Calculated properties

PBEsol predicts that Ni4GeSi3 (Pm) has a formation enthalpy of -0.5 eV/atom.
PBE predicts that Cd$_3$ZnTe$_3$Se (R3m) has a formation enthalpy of -0.5 eV/atom.
PET-OMAD-S+D3(BJ) (machine-learned potential) gives a two-dimensional structure of ScGaS$_3$ (P3m1) (1 monolayer) a formation enthalpy of -1.3 eV/atom.
PBEsol+D3(BJ) predicts that MgHgI$_4$ (P2$_1$/m) (remark: doubtful: it includes the strain energy of another functional's geometry) has a formation enthalpy of -1.0 eV/atom.
PET-OMat-S (machine-learned potential) predicts that PtNiGeSi (Pmc2$_1$) has a formation enthalpy of -0.4 eV/atom.
WC gives TiNbN$_2$ (Pmm2) a formation enthalpy of -1.4 eV/atom.
PBEsol gives RbNa3F4 (Pm-3m) a formation enthalpy of -2.6 eV/atom.
PBE gives PdAu (P-6m2) (remark: doubtful: it includes the strain energy of another functional's geometry) a formation enthalpy of 0.0 eV/atom.
LDA predicts that SnSi (Pmma) has a formation enthalpy of 0.1 eV/atom.
PBE+D3(BJ) gives InGaAlSb$_3$ (Imm2) (remark: doubtful: it includes the strain energy of another functional's geometry) a formation enthalpy of -0.1 eV/atom.
SCAN predicts that ZnB₂CSi (Pmn2₁, No. 31) (remark: doubtful: it includes the strain energy of another functional's geometry) has a formation enthalpy of 0.4 eV/atom.
r2SCAN+D4 predicts that a two-dimensional structure of α-magnesium chloride (1 monolayer) (remark: doubtful: it includes the strain energy of another functional's geometry) has a formation enthalpy of -2.2 eV/atom.
PET-OMAD-S (machine-learned potential) predicts that TiVSi$_4$ (F222) has a formation enthalpy of -0.6 eV/atom.
WC gives Ti$_5$Ni$_3$Si$_8$ (Pm) (remark: doubtful: it includes the strain energy of another functional's geometry) a formation enthalpy of -0.6 eV/atom.
PET-OMat-S (machine-learned potential) gives PtPdSi$_2$ (P2$_1$/m) a formation enthalpy of -0.6 eV/atom.
SevenNet-0 (machine-learned potential) predicts that HfTiC (R3m) has a formation enthalpy of -0.7 eV/atom.
PBE gives CdSn2O3 (Cm) a formation enthalpy of -1.2 eV/atom.
PBE gives zirconium titanate (ZrTiO$_4$) (P2$_1$/m) (remark: doubtful: it includes the strain energy of another functional's geometry) a formation enthalpy of -3.2 eV/atom. Experiment gives ZrTiO4 (alloy, Pbcn) a formation enthalpy of -2024 kJ/mol (298 K, oxide-melt solution calorimetry).
PBE gives Ti2MoReS8 (Pmm2) (remark: doubtful: it includes the strain energy of another functional's geometry) a formation enthalpy of -0.9 eV/atom.
PBE+D3(BJ) gives WMoSe$_2$Te$_2$ (Pm) a formation enthalpy of -0.4 eV/atom.
PBE+D3(BJ) gives a two-dimensional structure of TiPBr (Pmmn) (1 monolayer) a formation enthalpy of -0.9 eV/atom.
PBEsol gives RhSn (P213) a formation enthalpy of -0.5 eV/atom.
PBE predicts that ZrTi2N3 (I4/mmm) (remark: doubtful: it includes the strain energy of another functional's geometry) has a formation enthalpy of -1.8 eV/atom.
PBEsol gives YSc2In2N5 (Immm) a formation enthalpy of -1.1 eV/atom.